DFT results

| crystal | symmetry | case | functional | remark | result | experimental value |
|---|---|---|---|---|---|---|
| full-Heusler SnCo2Sc | - | - | r²SCAN | - | density of states within about 0.2 eV of the Fermi level 0.439 states/eV per atom; mean Fermi velocity 4.177 10⁵ m/s; spin polarisation near the Fermi level 21.80 %; largest spin moment on one atom 0.891 μB | ordered moment = 0.55 μB (for Co, magnetization at 5 K) |
| SnSiC3 | R-3m | - | SCAN | - | computed band gap 0.0 eV | - |
| CuAgZnGeS4 | I-4 | - | GGA-PBEsol | - | computed band gap 0.3 eV | - |
| Ag5Sc | P4/mmm, #123 | - | LDA | - | formation energy -0.1 eV/atom | - |
| Au2AlAsS4 | P1 | - | r²SCAN | doubtful: it relaxed to a cell whose proportions differ from the given one's by over 8% | mean electronic relative permittivity 6.001; long-wavelength refractive index (mean over directions) 2.450 | - |
| rutile WO2 | - | -0.5% (100) biaxial strain | r²SCAN | - | density of states within about 0.2 eV of the Fermi level 0.236 states/eV per atom; Drude plasma energy (mean over directions) 4.053 eV; resistivity times mean free path, ρλ (mean over directions) 17.92 10⁻¹⁶ Ω m²; energy relative to the unstrained cell 0.703 meV/atom; mean in-plane stress, positive in tension -2.047 GPa | - |
| Sn2Ge2RuP4 | P1 | - | HSE12s | - | mean electron effective mass 0.22 m_e | - |
| PtB | I4/mmm, #139 | - | TPSS | - | volume 14 Å³/atom | PtB (P63/mmc): volume = 9.91 Å³/atom (diffraction) |
| Zn3Mg2O5 | Imm2, #44 | - | HSE | - | bulk modulus 137 GPa | - |
| Be2LiNaSb2 | P-3m1, #164 | - | PET-OMat-S (machine-learned potential) | - | elastic constant C44 9.26 GPa; Poisson's ratio (Hill average) 0.273; longitudinal speed of sound in a polycrystal 3.921 km/s; transverse speed of sound in a polycrystal 2.193 km/s; elastic Debye temperature 267.6 K | - |
| In2Au4SbBi | Fmmm, #69 | - | HISS | doubtful: it relaxed to a cell whose proportions differ from the given one's by over 8% | volume 24 Å³/atom | - |
| Sn2Se3Te | P3m1, #156 | - | rVV10 | - | density of states within about 0.2 eV of the Fermi level 0.319 states/eV per atom; shear modulus (Hill average) 11.06 GPa; Young's modulus (Hill average) 29.69 GPa; elastic constant C11 68.16 GPa; elastic constant C12 29.07 GPa; elastic constant C13 23.11 GPa | - |
| gahnite (Al2ZnO4) | - | -3% (110) biaxial strain | SCAN0 | - | computed band gap 7.2 eV | - |
| Bi2CdZn3P2N8 | P1, #1 | - | GGA-PBEsol | without LO-TO splitting | highest zone-center phonon frequency 917 cm-1 | - |
| Nb4CN3 | P2/m, #10 | - | HSE | - | volume 11 Å³/atom | - |
| CuTlTe | P4/nmm, #129 | - | LDA | doubtful: it relaxed to a cell whose proportions differ from the given one's by over 8% | lowest optical phonon at the zone centre (negative if imaginary) 41.46 cm⁻¹ | - |
| NbWGeSi3 | P4/mmm, #123 | - | MS2 | - | computed band gap 0.0 eV | - |
| GaRhIrSc | F-43m, #216 | at the lattice parameters of ScIrCoGa | GGA-PBEsol | - | computed band gap 0.0 eV | - |
| Cu8Ge | I4/mmm | - | r²SCAN | - | formation energy 0.0 eV/atom | - |
| IrRh2V | P4/mmm, #123 | - | GGA-PBEsol | - | volume 13 Å³/atom | - |
| InCuNiRh | F-43m, #216 | - | AM05 | - | volume 14 Å³/atom | - |
| Cd2MgS2Te | P3m1, #156 | +3% (0001) biaxial strain | LDA | - | energy relative to the unstrained cell 12.78 meV/atom; mean in-plane stress, positive in tension 2.687 GPa | - |
| NaCsSeF6 | P312, #149 | -2% (0001) biaxial strain | HSE | - | computed band gap 5.9 eV | - |
| Ru3TaGe2 | P4/mmm, #123 | -1.6% [001] uniaxial strain | GGA-PBEsol | without LO-TO splitting | highest zone-center phonon frequency 261 cm-1 | - |